Computed values

With PET-MAD-S 1.6 (machine-learned potential), we obtain for SnCd3SeTe3 [Amm2] a ΔH$_{f}$ of -0.45 eV/atom.

Calculations on stannite CZGSe [#121] (under 1 GPa pressure) with LDA yield a computed energy band gap of 0.00 eV. Measurements on Cu2ZnGeSe4 (tetragonal) at ambient pressure find a band gap of 1.63 eV.

With MACE-MPA-0 (machine-learned potential), we obtain for Ni1 Pt2 Ta1 [#59] a ΔH$_{f}$ of -0.67 eV/atom.

Calculations on Ag3 Al3 Co1 [#160] with v2-sregTM (remark: doubtful) yield an electron spin polarization in an energy window around E$_{F}$ of -11.06 %.

Calculations on CuPTe3 [P42/mnm] (-1.5% biaxial strain in the (001) plane) with HSE yield a computed energy band gap of 0.00 eV.

Calculations on Ag3 Ga2 In1 Se6 [#12] (uniaxial strain ε = +1.5% along [100]) with r²SCAN yield a computed energy band gap of 0.00 eV.

Calculations on Cr1 Ga2 Ir2 Ni1 Ti2 [#115] with LDA yield a bulk elastic modulus of 232 GPa.

Calculations on Al4 As4 Ga1 Sb1 [#44] with SCAN yield a computed energy band gap of 1.19 eV.

With GGA-PBEsol, we obtain for α-tin a N(E) within ~0.2 eV of E$_{F}$ of 0.069 states/eV per atom, an isotropic shear modulus μ (Hill approximation) of 22.16 GPa, a VRH Young's modulus of 56.53 GPa, a C$_{11}$ of 62.45 GPa, a C$_{12}$ of 31.69 GPa and a C$_{44}$ of 28.31 GPa. In experiments on Sn (Fd-3m), the C11 is 69 GPa (semiconducting form), the C12 is 29.3 GPa (gray tin) and the C44 is 36.2 GPa (gray tin). In experiments on Sn (I41/amd), the shear modulus is 20 GPa and the Young's modulus is 44.3 GPa (tensile).

Calculations on CaSn2O5 [C2/c] with rigid-ion Morse (force field) yield a volume of 14.2 Å³/atom.

Calculations on Ca2Ag8BiSb [P-4m2] with MACE-MPA-0 (machine-learned potential) yield a ΔH$_{f}$ of -0.25 eV/atom.

With LDA, we obtain for a sheet of Mo1 S4 W1 a computed energy band gap of 1.67 eV.

With r²SCAN, we obtain for Ge1 Si1 Sn2 [#122] a volume of 27.9 Å³/atom.

With LDA, we obtain for CdI2-type silicon disulfide a volume of 17.4 Å³/atom. When SiS2 (I-42d) is measured, the volume is 21.34 Å³/atom (diffraction).

Calculations on In1 Li1 Pd2 [#225] with GGA-PBEsol yield a ρ$_{calc}$ of 9.128 g cm⁻³, a nearest-neighbor distance averaged over all atoms of 2.704 Å, a unit-cell edge length a of 6.244 Å and a mean bond length between the Li site and its 8 nearest neighbours of 2.704 Å.

Calculations on Al8 Ru2 W1 [#12] with GGA-PBEsol yield a volume of 14.3 Å³/atom.

With BLYP, we obtain for copper niobium selenide [#121] (remark: doubtful: it includes the strain energy of another functional's geometry) a ΔH$_{f}$ of -0.42 eV/atom.

With PET-MAD-S 1.6 (machine-learned potential), we obtain for B1 In1 P1 Sb1 [#115] a C$_{11}$ of 114.0 GPa, a C$_{12}$ of 32.34 GPa, a C$_{13}$ of 67.03 GPa, a C$_{33}$ of 111.9 GPa and a C$_{44}$ of -10.57 GPa.

Calculations on Mn2 Pb2 S1 Te3 [#12] with r²SCAN (remark: not the ground state) yield a ΔH$_{f}$ of -0.50 eV/atom.

Calculations on As1 In2 N1 [#156] with r²SCAN yield a ΔH$_{f}$ of 0.11 eV/atom.

With SevenNet-0+D3(BJ) (machine-learned potential), we obtain for Hg1 Li2 S2 Se2 Si1 [#42] (remark: without LO-TO splitting) a highest optical phonon frequency at Γ of 463 1/cm.

With HSE, we obtain for Ga6 O12 S1 Sr4 [#217] ((001) biaxial strain, ε = +2.25%) a computed energy band gap of 3.65 eV.

With EAM (force field), we obtain for Au2Ag3 [I4/mmm] a volume of 16.8 Å³/atom.

With GW (G₀W₀@r2SCAN), we obtain for Al3N2P [Cmc21] a computed energy band gap of 3.94 eV.